1. CrTh2N4(101) slab in I4/mmm, spin-restricted: DFT-PBEsol work function 3.77 eV
2. L10 CrPt(001) slab: DFT-r2SCAN work function 4.53 eV
3. NaCa3Mn8Si8(113) slab in P4/mmm: DFT-PBEsol work function 3.77 eV
4. RuGe2(110) slab in C2/m: DFT-r2SCAN work function 4.69 eV
5. Pa2ZnSi2(201) slab in P4/mbm: DFT-r2SCAN work function 3.60 eV
6. Mn4Rh3Pt(01-18) slab in R-3m: DFT-r2SCAN work function 4.55 eV
7. VCoRuSi(102) slab in P4/nmm: DFT-r2SCAN work function 4.29 eV
8. face-centered cubic Au(111) slab: DFT-r2SCAN work function 5.21 eV; vs expt.: work function = 5.31 eV ((111) face)
9. Mn2Fe2AlB4(071) slab in Immm: DFT-PBEsol work function 5.01 eV
10. Rh2P(111) slab in Fm-3m: DFT-PBEsol work function 4.78 eV
11. V4Rh in C2/m, (001) surface: DFT-r2SCAN work function 3.87 eV
12. MoFe3Al8(110) slab in P4/mmm: DFT-r2SCAN work function 4.37 eV
13. Ni2Pd3 in P4/nmm, (103) surface: DFT-PBEsol work function 5.02 eV
14. CuFeS2 in I-42d, (100) surface: DFT-r2SCAN work function 6.02 eV
15. Ta3W(103) slab in P4/mmm: DFT-r2SCAN work function 4.49 eV
16. Y6Rh5Cu(111) slab in Cmmm: DFT-r2SCAN work function 3.07 eV
17. full-Heusler Mn2TiAl(110) slab: DFT-r2SCAN work function 4.28 eV
18. VCrAl in P-3m1, (10-13) surface: DFT-r2SCAN work function 3.89 eV
19. HfZn3 in Fm-3m, (221) surface: DFT-r2SCAN work function 4.57 eV
20. Cu3CdAs4(110) slab in I-42m: r2SCAN+rVV10 work function 4.68 eV
21. MnBe in Pm-3m, (110) surface: DFT-r2SCAN work function 4.64 eV
22. LiGa6As9(110) slab in F-43m: DFT-r2SCAN work function 4.77 eV
23. Mn2B5(10-10) slab in P63/mmc, spin-restricted: DFT-r2SCAN work function 4.59 eV
24. Ni4Pd(01-18) slab in R-3m: r2SCAN+rVV10 work function 4.81 eV